Calculated properties

| Crystal | Space group | System | Method | Remark | Calculated band gap [eV] | measured |
|---|---|---|---|---|---|---|
| PWO (PbWO4) | I4_1/a | cell parameters taken from CaWO4 | hybrid DFT (HSE06) | - | 3.65 | unstrained PbWO4 (I41/a): band gap 4.7 eV (thermoluminescence and photocurrent) |
| ZnPb3S3Se | R3m | - | rVV10 | doubtful: the gap is so narrow that the bands may be crossed or inverted | 0.14 | - |